| Compound | Space group | Case | Functional | Remark | Result | measured |
|---|---|---|---|---|---|---|
| WTiO4 | Cmmm | - | LDA | - | electronic DOS in a window of about ±0.2 eV centered on the Fermi energy 0.586 states/eV per atom | - |
| Al2NiNb (100) | I-4m2 | 3.8 Å film | GGA-PBE | - | electron work function 3.93 eV | - |
| arsenic(III) sulfide | P-1 | two-dimensional (2D) nanosheet, 2 layers | HSE06@PBE | - | theoretical bandgap energy 2.84 eV | bulk As2S3 (amorphous): optical gap = 2.32 eV (Tauc plot) |
| Sn2Ge6S3Se5 | - | sheet | HSE06 | - | electron affinity 3.51 eV | - |
| Co3RuSi8 | Pm-3m | - | MACE-MPA-0 (machine-learned potential) | - | atomic volume 13.5 Å³/atom | - |
| strontium disulfide | I4/mcm | P_S, 1 in 16 | LDA | doubtful | theoretical widest DOS gap near the Fermi level E_F 0.900 eV | SrS2 (C2/c): band gap = 2.47 eV (nanostructure, diffuse reflectance) |
| ordered Ge0.25Si0.75 (11-20) | P3m1 | 3.9 Å film, hydrogen-capped | GGA-PBEsol | - | theoretical bandgap energy 2.86 eV | - |
| NbO2 | I41/a | Ta substituting for Nb, 1 in 8 | r²SCAN | - | theoretical widest DOS gap near the Fermi level E_F 1.715 eV; theoretical energy gap between occupied and unoccupied states 0.249 eV | NbO2 (distorted rutile (low-temperature tetragonal), I41/a): band gap = 0.57 eV (film, 20 nm, FTIR reflectance and transmittance) |